DFT results

With HSE06, we obtain for Sr3SbI3 [#221] a computed band gap of 1.9 eV.

With r2SCAN, we obtain for NaIrIn4 [Fmmm] a density of 7.89 g/cm³, an energy above competing phases of 74 meV/atom, a cohesive energy of 3.16 eV/atom and a states at Fermi level of 0.41 per eV per atom.

With r2SCAN, we obtain for CrF2 [P21/c] an energy of formation of -2.7 eV/atom. In experiments on it, the formation enthalpy is -186.3 kcal/mol, or -2.693 eV/atom (298 K).

Calculations on NaMn2ScO6 [P21/m] with HSE06 yield a computed band gap of 3.0 eV.

With PBE, we obtain for YSc5Ni2 [#38] an energy of formation of -0.2 eV/atom.

Calculations on Ba2FeTiO6 [#139] with r2SCAN yield a density of 6.19 g/cm³ and a cohesive energy of 5.82 eV/atom.

Calculations on TlSbS2 [#14] with r2SCAN yield a shear modulus of 11 GPa and a Young's modulus of 29 GPa.

With HSE06, we obtain for BaThO3 [#140] a volume of 18 Å³/atom. In experiments on BaThO3 (Pm-3m), the volume is 17.98 Å³/atom (diffraction).

Calculations on Rb2FeTiO4 [Cmc21] with r2SCAN+U (remark: the magnetic order is undecided) yield a net moment of 0.0 μB/atom.

Calculations on Ca2OsH6 [Fm-3m] with HSE06 yield a computed band gap of 4.0 eV.

With r2SCAN, we obtain for Sr2Pt13Au4 [#12] an energy of formation of -0.3 eV/atom.

With HSE06, we obtain for PbMoSe3 [#28] a computed band gap of 0.9 eV.

Calculations on Li2PtO2 [#71] with HSE06 yield a computed band gap of 3.6 eV.

With PBE, we obtain for La5Bi3 [#193] a density of 7.92 g/cm³, an energy above competing phases of -8 meV/atom, a cohesive energy of 4.43 eV/atom and a states at Fermi level of 1.19 per eV per atom.

Calculations on RbZnNiF6 [#74] with r2SCAN+U yield an energy of formation of -2.4 eV/atom.

Calculations on Fe2AlB2 [Cmmm] with PBEsol+DMFT at 600 K with a fixed double counting, paramagnetic yield a paramagnet's gap by DMFT of 0.0 eV, a mass enhancement by DMFT of 2.3, an electronic heat capacity coefficient γ by DMFT, per formula unit of 27.5 mJ/(mol K²), an instantaneous local moment by DMFT of 1.80 μB and a lasting local moment by DMFT of 0.8 μB. In experiments on it, the band gap is 0 eV (metallic, no gap).